{"formula": "sulvanite Cu3NbS4", "sg": "P-43m", "case": "+2% uniaxial deformation along [001]", "xc": "GW (G₀W₀@PBE)", "calculated smallest direct gap [eV]": 2.901}
{"formula": "F3In", "sg": "Fm-3m", "xc": "PW91", "calculated smallest direct gap [eV]": 1.530, "observed": "F3In (R-3c): band gap = 8.2 eV"}
{"formula": "LiNbO3", "sg": "Pnma", "xc": "MS2", "calculated smallest direct gap [eV]": 2.410, "observed": "LiNbO3 (R3c): smallest direct gap = 4.0 eV (single crystal, 298 K, direct transition)"}
{"formula": "tetragonal perovskite KNbO3", "case": "-0.75% uniaxial deformation along [110]", "xc": "GW (G₀W₀@PBE)", "calculated smallest direct gap [eV]": 3.708}
{"formula": "GeN2OSi", "sg": "Cc", "xc": "B3LYP", "calculated smallest direct gap [eV]": 5.792}
{"formula": "ordered WSe0.5Te1.5", "sg": "P3m1", "case": "under 6 GPa pressure", "xc": "rVV10", "calculated smallest direct gap [eV]": 0.901}
{"formula": "ordered In0.25Ga0.75Te", "sg": "P3m1", "case": "-2% uniaxial deformation along [1-100]", "xc": "PBE0@PBE", "calculated smallest direct gap [eV]": 1.641}
{"formula": "Ta2O5", "sg": "Cmmm", "xc": "PBEsol", "calculated smallest direct gap [eV]": 2.732, "observed": "Ta2O5 (Amm2): band gap = 4.0 eV (powder, diffuse reflectance)"}
{"formula": "La2O7Zr2", "sg": "Fd-3m", "case": "+1.5% uniaxial deformation along [001]", "xc": "RPBE", "calculated smallest direct gap [eV]": 4.056}
{"formula": "LiBr", "sg": "Pm-3m", "xc": "PBE0@PBE", "calculated smallest direct gap [eV]": 5.593, "observed": "LiBr (Fm-3m): band gap = 7.6 eV"}
{"formula": "ordered In0.5Ga0.5Te", "case": "2D slab", "xc": "HSE06@PBE", "calculated smallest direct gap [eV]": 2.069}
{"formula": "Ge3O9Sn2Zr", "sg": "Cmmm", "xc": "r²SCAN+rVV10", "calculated smallest direct gap [eV]": 1.963}
{"formula": "rutile-type Br2Ca", "case": "-2% uniaxial deformation along [110]", "xc": "rSCAN", "calculated smallest direct gap [eV]": 4.986}
{"formula": "ordered In0.5Ga0.5N", "sg": "R3m", "xc": "PBEsol", "remark": "doubtful: the gap is so narrow that the bands may be crossed or inverted", "calculated smallest direct gap [eV]": 0.053, "observed": "In0.5Ga0.5N (alloy, wurtzite, P63mc): band gap = 1.75 eV (film, 295 K, optical absorption)"}
{"formula": "N2SrZn2", "sg": "P-3m1", "xc": "PBE+D3(BJ)", "calculated smallest direct gap [eV]": 0.553, "observed": "band gap = 1.6 eV (powder)"}
{"formula": "P", "case": "2D slab, +0.8% equibiaxial in-plane strain", "xc": "revPBE", "calculated smallest direct gap [eV]": 1.086}
{"formula": "AlB3N3P", "sg": "Pmm2", "case": "at 4.5 GPa", "xc": "HSE06@PBE", "calculated smallest direct gap [eV]": 1.873}
{"formula": "beta-Si3N4", "sg": "P63/m", "xc": "r²SCAN+D3(BJ)", "calculated smallest direct gap [eV]": 5.160, "observed": "Si3N4 (c (cubic), Fd-3m): band gap = 4.8 eV"}
{"formula": "Ge2Si", "sg": "P-3m1", "xc": "HSE06", "calculated smallest direct gap [eV]": 0.926}
{"formula": "B1 SSr", "case": "under 6 GPa pressure", "xc": "HSE06@PBE", "calculated smallest direct gap [eV]": 3.860, "observed": "SSr (NaCl type, Fm-3m) at ambient pressure: smallest direct gap = 4.83 eV (single crystal, 2 K, direct gap at X point)"}
{"formula": "rock-salt SnTe", "sg": "Fm-3m", "case": "(001) biaxial strain, ε = +1%", "xc": "PBE", "remark": "doubtful: the gap is so narrow that the bands may be crossed or inverted", "calculated smallest direct gap [eV]": 0.119, "observed": "unstrained SnTe (rock-salt, Fm-3m): band gap = 0.3 eV (0 K, direct)"}
{"formula": "ordered W0.5Mo0.5O3", "sg": "Pc", "xc": "HSE06@PBE", "calculated smallest direct gap [eV]": 3.492}
{"formula": "Ga2LaO6Sc", "sg": "P4/mmm", "xc": "RPBE", "calculated smallest direct gap [eV]": 2.369}
{"formula": "ILuRbSb", "sg": "R3m", "case": "under 4 GPa pressure", "xc": "WC", "calculated smallest direct gap [eV]": 1.207}